Computed values

In the lab, YNbO4 (M fergusonite (monoclinic), C2/c) shows a highest zone-centre phonon of 815 cm⁻¹ (powder, Raman-active modes only, Raman spectroscopy). YNbO4 [Cmc21] was studied in DFT (r2SCAN) (remark: without LO-TO splitting), where its ω_max(Γ) equals 866 cm-1.
In the lab, unstrained SnO2 (P42/mnm) shows a volume of 11.91 Å³/atom (diffraction). rutile SnO2 [P42/mnm] (-0.8% uniaxial strain along [110]) was studied in DFT (r2SCAN), where its cell volume per atom equals 12.0 A^3/atom.
Within DFT (r2SCAN), tetragonal Mg5ZnO6 [P-4m2] (at 3 GPa) is found to have a κ_l,avg (300 K) of 27.24 W m-1 K-1, a basal-plane (⊥ c) lattice thermal conductivity at T = 300 K of 26.41 W m-1 K-1, a lattice thermal conductivity parallel to c (300 K) of 28.90 W m-1 K-1 and a mean phonon thermal conductivity κ_ph at 300 K, excluding phonon-isotope scattering of 28.64 W m-1 K-1.
Within DFT-LDA, TiZr2 [I4/mmm] (remark: doubtful: it includes the strain energy of another functional's geometry) is found to have a ΔE_f of 0.09 eV/atom.
Within SevenNet-0 (machine-learned potential), tetragonal AuIn3Sb2Te2 [P-4m2] is found to have a c44 of 10.90 GPa, a VRH Poisson's ratio of 0.382, an isotropic aggregate V_P of 2.865 km s⁻¹, a polycrystalline transverse sound velocity of 1.251 km s⁻¹ and an elastic Debye temperature θ_D of 127.6 K.
In the lab, MgSe (phase not stated) shows a density of 4.21 g/cm³. Within HSE06+D3, MgSe [P4/nmm] is found to have a mass per unit volume of 3.634 g/cc, an average nearest-neighbor distance ⟨d_NN⟩ of 2.597 Å, a lattice parameter a of 4.587 Å and an average distance from the Se site to its 4 nearest neighbors of 2.597 Å.
Within PBE0-1/3, orthorhombic Na2S3 (sodium trisulfide) [Fdd2] is found to have a calculated minimum direct band gap of 4.343 eV.
Within HSE06+BSE, MgS2 [Pa-3] is found to have an E_B of the lowest-lying direct exciton of 0.640 eV, an E_X (lowest bright state) of 3.137 eV and a real part of the complex refractive index at 589 nm with excitonic effects of 2.469.
tetragonal WMoSn [I4/mmm] (at 3 GPa) was studied in DFT (r2SCAN), where its volume change equals -1.639 %.
trigonal BeZn2Se3 [P3m1] was studied in DFT (PBEsol), where its cell volume per atom equals 20.5 A^3/atom.
Within M05-2X, tetragonal ordered Sc0.2Ga0.8N [I4/m] is found to have a calculated minimum direct band gap of 6.426 eV.
Within MACE-MPA-0 (machine-learned potential), RuCu4Al5 [P4/mmm] is found to have a B_0 of 136 GPa.